Calculated properties

According to PBEsol, Sr2Hg3ZnGa4 (P-4m2) has a lowest optical phonon at the zone centre (negative if imaginary) of 28.64 cm⁻¹.

According to PBEsol, Ag2 Ga1 In2 Sn3 (C222) (+2% (100) biaxial strain) has a volume of 22.7 Å³ per atom.

At the EAM (force field) level, Ag6 Al6 Mo1 Ti2 W1 (Fmmm) shows a volume of 17.2 Å³ per atom.

At the PBEsol level, Ba2 Ga2 O5 (Ima2) (with the lattice vectors of Ba2In2O5) shows an onset of strong absorption (10 per μm) of 3.426 eV, a reflectance at 589 nm of 14.63 %, a refractive index at 589 nm of 2.178, an extinction coefficient at 589 nm of 0.325, a refractive index at 193 nm of 2.098 and an extinction coefficient at 193 nm of 0.909.

According to optB88-vdW, CH4As2O (P-421m) (external pressure of 3 GPa) (remark: doubtful) has an electron effective mass of 0.70 electron masses.

According to M05-2X, monoclinic Ga2Se3 (uniaxial strain ∥ [010]: +0.5%) has a calculated band gap of 4.69 eV. Measurements on unstrained Ga2Se3 (Cc) find a band gap of 2.28 eV (optical absorption edge).

According to r2SCAN+D3(BJ), O3 S1 (P-421c) has a density of 2.566 g/cm³, a mean distance to the nearest neighbour of 1.455 Å, a lattice constant a of 9.198 Å, a lattice constant c of 4.898 Å and a mean distance from the S site to its 2 nearest neighbours of 1.400 Å. As measured, O3 S1 (γ, Pna21) has a density of 2.29 g/cm³.

According to rSCAN, hcp Cu (P63/mmc) (remark: doubtful: it includes the strain energy of another functional's geometry) has an energy relative to the fcc structure of 6.81 meV/atom.

According to PBEsol, ordered Ga0.4Al0.6As (Cm) (remark: without LO-TO splitting) has a highest zone-center phonon of 363 cm⁻¹.

According to SOGGA11, Ge2 Ni1 Se1 Te2 (I4/mmm) (with the lattice vectors of SnGe2SeTe2) has a density of states within about 0.2 eV of the Fermi level of 0.694 states/eV per atom.

At the AM05 level, Cr1 Nb3 (Immm) shows a density of states within about 0.2 eV of the Fermi level of 1.083 states/eV per atom and a mean Fermi velocity of 4.015 10⁵ m/s.

According to PBEsol+D3(BJ), C6H2Cl2O4 (P21/c) (external pressure of 3 GPa) has an electron effective mass of 2.03 electron masses.